Computed values

Within PET-OMat-S+D3(BJ) (machine-learned potential), wurtzite CdS is found to have a cell volume per atom of 25 A^3/atom. In experiments on CdS (P63mc), the volume is 25.12 Å³/atom (diffraction).